First-principles data

Compound	Symmetry	System	measured	Theory	Remark	Ionization potential (IP) [eV]
GdH3O3	P63/m	(0001) surface, 5.4 Å film	-	PBE	-	5.40
CrSBr	Pmmn	two-dimensional (2D) nanosheet, 2 layers	-	r2SCAN+rVV10	-	6.40
antifluorite K2S(111) surface	-	4.3 Å film	-	PW91	-	3.17
3C-SiC(110) surface	-	9.3 Å film, hydrogen-capped	-	LDA	-	5.24
GaSe	-	Sn substituting for Ga in a sheet, 1 in 18	-	HSE06	-	4.14
Hf3S4Se2	C2/m	two-dimensional (2D) nanosheet, 2 layers	-	HSE06@PBE	-	6.34
LiNbO3-type LiTaO3(11-20) surface	-	5.1 Å film	-	RPBE	-	6.14
KSb2	C2/m	(010) surface, 6.3 Å film	-	HSE06@PBE	-	2.51
Cd2SeTe(11-20) surface	P3m1	8.9 Å film	-	LDA	-	5.78
InGaN2(010) surface	Pmc21	17.5 Å film	-	PBEsol	-	5.17
CuPt-ordered InGaP2	R3m	(11-20) surface, 6.0 Å film	-	LDA	-	5.54
WMoSe4	Cm	two-dimensional (2D) nanosheet, 2 layers	-	LDA	doubtful	5.34
W3S3TeSe2	Cm	two-dimensional (2D) nanosheet, 2 layers	-	rev-vdW-DF2	doubtful	6.00
GeSi2C2Sn(11-20) surface	P3m1	7.1 Å film	-	PBE	-	4.35
BiSbSeTe2	P2/m	two-dimensional (2D) nanosheet, 2 layers	-	PBE+D3	-	4.87
zinc-blende CdTe	F-43m	(110) surface, 6.8 Å film	ionisation energy 5.8 eV ((110) face)	HSE06	-	5.68
theta-Al2O3(100) surface	-	11.5 Å film	-	PBE+D4	-	6.92
rutile GeO2(100) surface	-	4.4 Å film	-	LAK	-	9.05
trigonal Te(0001) surface	P3121	6.0 Å film	Te (P3121): ionisation energy 4.9 eV (photoemission threshold)	HSEsol	-	5.98
P-Cu2WS4	-	two-dimensional (2D) nanosheet, 3 layers	-	r2SCAN+D3(BJ)	-	5.87
BP	P63/mmc	two-dimensional (2D) nanosheet, 2 layers	-	LDA	-	5.37
GaAlS3(001) surface	C2/m	13.5 Å film	-	HSE06@PBE	-	7.21
tetragonal LaOCl	P4/nmm	(100) surface, 4.1 Å film	-	PBE	-	6.94
InGa2AlP4(010) surface	Cm	7.8 Å film	-	PBEsol	-	5.54
wurtzite CdSe	P63mc	(10-10) surface, 15.2 Å film	CdSe (wurtzite, P63mc): ionisation energy 6.5 eV	MS2	-	5.84
HfTiO4(100) surface	I-4m2	5.8 Å film	-	PBEsol	-	6.66
Y2O3	-	(0001)-oriented film, about 10 Å thick	-	PBEsol	-	3.61
Sr2H3I	P-3m1	(11-20) surface, 8.5 Å film	-	LDA	-	4.05
WSeTe	P63mc	two-dimensional (2D) nanosheet, 3 layers	-	r2SCAN	doubtful	5.49
Ca3H2I4(100) surface	I4/mmm	17.9 Å film	-	r2SCAN	-	6.51
lautite (CuAsS)	Pnma	(010) surface, 5.6 Å film	-	PBEsol	-	4.95
cubic AlP(110) surface	-	7.7 Å film	-	r2SCAN+D3(BJ)	-	6.06